MnIrGa [I$\bar{4}$m2]
functional: r2SCAN meta-GGA
maximum local magnetic moment: 3.75 μ_B
net magnetization: 0.00 T
magnitude of the spin polarization at the Fermi level: 0.00 %
lowest energy among non-FM spin configurations, referenced to FM: -283 meV per magnetic atom

Ag5BiSeS3 [P21]
functional: r2SCAN+rVV10
formation energy: -0.2 eV atom⁻¹

Pm$_{3}$TlC [Pm$\bar{3}$m]
functional: r2SCAN+rVV10
shear modulus: 55 GPa
elastic modulus: 132 GPa

MgSn$_{18}$S$_{41}$ [P1]
functional: r2SCAN+rVV10
ρ: 3.98 g/cc
formation energy with respect to competing phases: 54 meV per atom
cohesion energy: 3.64 eV atom⁻¹

VMo$_{3}$N$_{4}$ [P$\bar{6}$m2]
functional: r2SCAN meta-GGA
K$_{0}$: 366 GPa

chalcopyrite zinc tin diarsenide [I$\bar{4}$2d], (110) slab
functional: r2SCAN+rVV10
surface energy: 0.8 J/m^2

Hg$_{5}$GaP$_{2}$O [P4/nmm]
functional: r2SCAN+rVV10
formation energy: -0.2 eV atom⁻¹

Ca$_{2}$GaNbN$_{4}$ [I$\bar{4}$]
functional: r2SCAN meta-GGA
cell volume per atom: 15 Å³ per atom

Ni2PdSnO5 [Pm]
functional: r2SCAN+U+rVV10
ρ: 7.15 g/cc
formation energy with respect to competing phases: 63 meV per atom
D(E$_{F}$): 0.13 per eV per atom

Li$_{2}$VMo$_{3}$N$_{6}$ [P6$_{3}$/mcm], (11$\bar{2}$0) slab
functional: r2SCAN meta-GGA
surface energy: 2.4 J/m^2

LaBiRuO$_{5}$ [P$\bar{1}$], no spin
functional: r2SCAN+rVV10
ρ: 8.05 g/cc
cohesion energy: 5.53 eV atom⁻¹
D(E$_{F}$): 0.153 per eV per atom

TaMoCo$_{4}$Zn$_{2}$ [P4/mmm]
functional: r2SCAN meta-GGA
maximum local magnetic moment: 1.33 μ_B
net magnetization: 0.00 T
magnitude of the spin polarization at the Fermi level: 0.00 %
lowest energy among non-FM spin configurations, referenced to FM: -36 meV per magnetic atom

Ba2BiAlO6 [Fm-3m]
functional: r2SCAN meta-GGA
formation energy: -2.4 eV atom⁻¹

Sc2Ti7Mo3N15 [C2/m], no spin
functional: r2SCAN meta-GGA
formation energy: -1.5 eV atom⁻¹

Sr$_{2}$FeAuS$_{4}$ [Pmm2]
functional: r2SCAN meta-GGA
net magnetization: 0.0 μ_B/atom

Ti$_{2}$V$_{4}$CoGa$_{3}$ [R$\bar{3}$m]
functional: r2SCAN meta-GGA
net magnetization: 0.0 μ_B/atom

Nb$_{3}$Te [Pm$\bar{3}$n]
functional: r2SCAN meta-GGA
K$_{0}$: 176 GPa

CsRb$_{3}$CaCr$_{3}$Br$_{6}$Cl$_{6}$ [R$\bar{3}$], u: 6.2, double counting: following, kelvin: 600
functional: r2SCAN+DMFT at 600 K with U = 6.2 eV, paramagnetic
DMFT long-time local moment along one axis in the paramagnetic state, maximum over sites: 3.90 μ_B
largest DMFT instantaneous on-site magnetic moment (z component): 3.96 μ_B

Mg$_{2}$AsN$_{3}$ [Cmc2$_{1}$]
functional: HSE06 hybrid DFT
calculated E$_{gap}$: 4.1 eV

L12 Ni$_{3}$Pt [Pm$\bar{3}$m]
functional: r2SCAN meta-GGA
formation energy: -0.1 eV atom⁻¹

bismuth disulfide (BiS$_{2}$) [C2/m]
functional: QSGW
calculated E$_{gap}$: 1.9 eV
observed: optical gap 1.1 eV (at an unstated temperature, by UV-Vis-NIR spectroscopy)

V9Os3Ir2B22 [P-6m2], (0001) surface
functional: r2SCAN meta-GGA
surface energy: 3.0 J/m^2

NiPdGe [P-62m]
functional: r2SCAN meta-GGA
remark: the crystal is unstable
exothermicity of reaction with solid S: 0.71 eV per S atom

NbMn$_{2}$ [I4/mmm], (114) slab
functional: r2SCAN+rVV10
E$_{vac}$ − E$_{F}$: 3.8 eV

orthorhombic CoSe2 [Pnnm], double counting: fixed, bands: r2scan, kelvin: 600
functional: r2SCAN+DMFT at 600 K with a fixed double counting, paramagnetic
charge gap of the paramagnetic DMFT solution: 0.0 eV
DMFT long-time local moment along one axis in the paramagnetic state, maximum over sites: 0.69 μ_B
largest DMFT instantaneous on-site magnetic moment (z component): 1.47 μ_B
observed: CoSe2 (pyrite, Pa-3): band gap 0 eV (a metal, no gap)

LaTi$_{15}$O$_{24}$ [R$\bar{3}$], gap: own, wavelength: 589, thickness: 500
functional: r2SCAN+U
calculated blueshift of the optical absorption onset from the electronic band gap: 0.10 eV
calculated Kane energy at the minimum direct band gap: 0.01 eV
real refractive index (589 nm): 2.11
double refraction for 589 nm light: 0.034

YAgTe$_{2}$ [R$\bar{3}$m], no spin
functional: r2SCAN+rVV10
cell volume per atom: 29 Å³ per atom

Ti$_{4}$Ta$_{7}$Mn [P4/mmm]
functional: r2SCAN meta-GGA
cell volume per atom: 18 Å³ per atom

Cu15O12(AsO4)2 [P-1]
functional: r2SCAN meta-GGA
maximum local magnetic moment: 0.59 μ_B
net magnetization: 0.00 T
magnitude of the spin polarization at the Fermi level: 0.00 %

Cu$_{7}$Ge$_{8}$Sb$_{5}$S$_{24}$ [P1]
functional: HSE06 hybrid DFT
calculated smallest direct band-gap energy E$_{g}$,dir: 1.74 eV
calculated E$_{g}$ (with SOC): 1.69 eV

V$_{4}$Mn$_{2}$C$_{5}$ [C2/m]
functional: r2SCAN meta-GGA
maximum local magnetic moment: 2.43 μ_B
net magnetization: 0.00 T
magnitude of the spin polarization at the Fermi level: 0.00 %
lowest energy among non-FM spin configurations, referenced to FM: -19 meV per magnetic atom

Li$_{6}$Mg$_{7}$HfP$_{8}$ [F$\bar{4}$3m]
functional: r2SCANh
calculated E$_{g}$ (with SOC): 2.39 eV
ρ: 2.47 g/cc
formation energy with respect to competing phases: 69 meV per atom